Computed values

InNaTe2 (P-4m2) | PBEsol+D3(BJ) (remark: without LO-TO splitting) | ω_max(Γ): 207 cm-1
ordered Sn0.25Ge0.375Si0.375 (Cm) | PET-OMat-S (machine-learned potential) | bulk elastic modulus: 58 GPa
Ga2Pd3B (Pmm2) | PET-OMat-S (machine-learned potential) | bulk elastic modulus: 140 GPa
Ga2Ag2LaSr (P-3m1) | HSE06 (remark: doubtful: it relaxed to a cell whose proportions differ from the given one's by over 8%; without LO-TO splitting) | ω_max(Γ): 153 cm-1
GaRh7 (Fm-3m), +2.4% strain along the [001] axis, no transverse cell relaxation | LDA | density of electronic states g(E) within roughly 0.2 eV on either side of the Fermi level: 1.125 states/eV per atom
RhIrSrSe6 (P312) | HSE06 (remark: without LO-TO splitting) | ω_max(Γ): 223 cm-1
AlIn4CuTe8 (P-42m) | mBEEF (remark: doubtful: it includes the strain energy of another functional's geometry) | formation energy from the elements: -0.42 eV atom⁻¹
Cu3Nb (Pm-3m) | r²SCAN | formation energy from the elements: 0.37 eV atom⁻¹
ordered CsK0.5Rb0.5AuP (Pm) | PBEsol | cell volume per atom: 31.2 A^3/atom
Sc2LaS3 (P-3m1) | r²SCAN | density ρ: 4.477 g/cm^3 | average nearest-neighbor distance: 2.659 Å | a-axis lattice constant: 3.793 Å | c: 9.677 Å | average of the 6 shortest interatomic distances from the La site: 2.924 Å
MnScAsO (P4/nmm), (001) in-plane biaxial strain of +1%, no out-of-plane cell relaxation | r2SCAN+rVV10 | total magnetic moment per atom: 0.89 μB/atom
TaMn4Ru (F-43m), +2% biaxial strain in the (111) plane, other dimensions held | BEEF-vdW | density of electronic states g(E) within roughly 0.2 eV on either side of the Fermi level: 1.114 states/eV per atom | E(ε) − E(0): 17.91 meV/atom | half-trace of the in-plane stress tensor (compression negative): 11.23 GPa
AlW2Zr3C2 (P3m1) | LDA | density of electronic states g(E) within roughly 0.2 eV on either side of the Fermi level: 0.756 states/eV per atom
IrTaCa (P4/nmm) | r²SCAN | ab-plane electron-phonon resistivity at 300 K: 12.15 micro-ohm cm | ρph(300 K) along c: 68.42 micro-ohm cm | dimensionless electron–phonon coupling λel-ph: 0.224 | electronic mean free path at T = 300 K: 10.17 nm
alpha-cristobalite germanium oxide (P41212), (110)-plane biaxial strain: +3% | r²SCAN | cell volume per atom: 15.4 A^3/atom; vs observed: unstrained GeO2 (P42/mnm): volume = 9.21 Å³/atom (diffraction)
Ga3PtSr (I4mm) | HSE06 | calculated Eg: 0.00 eV
PtMo2W (P42/mmc) | PBEsol+DMFT | largest paramagnetic-state d-shell local moment at long times: 0.133 Bohr magnetons | maximum short-time (τ = 0) d-shell moment: 1.772 Bohr magnetons | quasiparticle mass renormalization: 1.079
TiTa2Nb5 (I4/mmm) | PBEsol | cell volume per atom: 17.4 A^3/atom
Rh3PtAl4 (Pmmm), at 1.5 GPa | PBEsol+DMFT | calculated Eg: 0.00 eV
n = 2 Ruddlesden–Popper Ti2Sr3O7, +2.25% shear, axes [100] and [001] | PBEsol | E(ε) − E(0): 1.602 meV/atom | τ: 1.792 GPa
Ti4Ni4In2BiSb (I-4) | HSE06 | calculated direct band gap: 0.561 eV
GaSc2YN4 (Pmmm) | r²SCAN | cell volume per atom: 11.8 A^3/atom
Hg4BeSe5 (I-4) | PBEsol | formation energy from the elements: -0.31 eV atom⁻¹
MgBaCO3F2 (P63/m) | PBEsol | formation energy from the elements: -2.79 eV atom⁻¹